First-principles data

monoclinic CrFeGe2 in P21 by r2SCAN → atomic volume 13 Å³/atom
rhombohedral Tm2Rh3Cu in R-3m by the learned potential PET-OMat, at its own relaxed structure and not DFT's → mean atomic volume of the MLFF-optimized structure 17.13 Å³/atom, formation energy from a machine learning potential at its own optimized geometries -0.667 eV per atom, MLIP energy above competing phases (MLIP-relaxed structures) 27 meV per atom
tetragonal MnCuAs in P4/nmm by r2SCAN → site magnetic moment (max.) 3.90 Bohr magnetons, μ_0M_s 0.00 T, min(E_non-FM) − EFM -350 meV per magnetic atom [observed: MnCuAs (tetragonal Cu2Sb type, P4/nmm): ordered moment 3.6 μB (film, for Mn, 300 K, neutron diffraction)]
MnNiGe in P-62m by r2SCAN → enthalpy of formation -0.3 eV per atom
rhombohedral ScMoO3 in R3c by r²SCAN+U → site magnetic moment (max.) 1.71 Bohr magnetons, μ_0M_s 0.00 T, min(E_non-FM) − EFM -38.4 meV per magnetic atom
corundum-type Tl2O3 by r2SCAN → crystallographic density Dx 10.54 g cm⁻³, energy relative to competing phases 23 meV per atom, cohesive energy of the solid 3.30 eV per atom, N(EF) 0.04 per eV per atom [observed: Tl2O3 (Ia-3): density 9.65 g/cm³ (288 to 298 K, brown form), cohesive energy 3.12 eV per atom (heats of formation)]
tetragonal Li4SiBr8 in P-42m by r2SCAN → atomic volume 27 Å³/atom
rhombohedral NaYS2 in R-3m, start: r²SCAN by G0W0 from r²SCAN → min. Eg^dir (G0W0, r2SCAN start) 4.88 eV, minimum direct gap minus fundamental gap from G0W0 on top of r2SCAN 0.90 eV
tetragonal CrNb2O6 in P42/mnm by r²SCAN+U+rVV10 → magnetization M 0.0 μB/atom
orthorhombic Rb7Fe2F11 in Cmmm by r²SCAN+U → enthalpy of formation -2.8 eV per atom
tetragonal CdFeF4 in I41/amd by r2SCAN → enthalpy of formation -2.4 eV per atom
cubic KBaBi in F-43m by PBE → enthalpy of formation -0.7 eV per atom